Calculated properties

Within DFT (r2SCAN), Ga-I (at 5 GPa) is found to have a density of states within about 0.2 eV of the Fermi level of 0.154 states/eV per atom, a Drude plasma energy (mean over directions) of 5.528 eV and a resistivity times mean free path, ρλ (mean over directions) of 21.32 10⁻¹⁶ Ω m². Within DFT (r2SCAN), chalcopyrite AgInTe2 is found to have a formation energy of -0.38 eV per atom. Experimentally, it has a formation enthalpy of -115.1 kJ/mol (powder, 298 K, solid-state EMF at 420-489 K).